DFT results

- Cs4HF3 in Pm-3m: PBEsol conduction-band effective mass 0.63 m_0
- NbCu in P6_3/mmc: PW91 average band velocity magnitude at E_F 2.626 10⁵ m/s
- zinc-blende boron monophosphide, at 8 GPa: GFN1-xTB (tight binding) conduction-band effective mass 0.51 m_0; vs measured: BP (zincblende, F-43m) at ambient pressure: electron mass 0.67 m_e (300 K)
- Na2LiY3S6 in C2/m: LDA bulk modulus K 54 GPa
- boron nitride (BN) in P6_3/mmc: revPBE+D3(BJ) volume per atom 5.3 Å3/atom; vs measured: BN (F-43m): volume 5.91 Å³/atom (diffraction)
- antifluorite disodium selenide, at 2 GPa: HSE06@PBE calculated E_g 3.18 eV
- CuIn2 in I4/mcm, at the lattice parameters of AgIn2: PBEsol ⟨d_NN⟩ 2.875 Å, average nearest-neighbor distance at the 10-coordinate Cu site 2.883 Å
- rhombohedral germanium(II) telluride, -3% equibiaxial strain in (0001): PBEsol elastic stiffness constant C44 48.96 GPa, E_strained − E_unstrained 15.96 meV atom⁻¹, average in-plane stress (σ_xx + σ_yy)/2 (tensile > 0) -3.224 GPa, VRH Poisson's ratio 0.202, speed of sound (longitudinal, polycrystalline) 3.708 km s⁻¹, polycrystalline shear wave velocity 2.267 km s⁻¹; vs measured: unstrained GeTe (R3m): Poisson's ratio 0.27 (resonant ultrasound spectroscopy at room temperature), longitudinal speed of sound 3.3 km/s (polycrystal, resonant ultrasound spectroscopy), transverse speed of sound 1.74 km/s (polycrystal, 300 K, resonant ultrasound)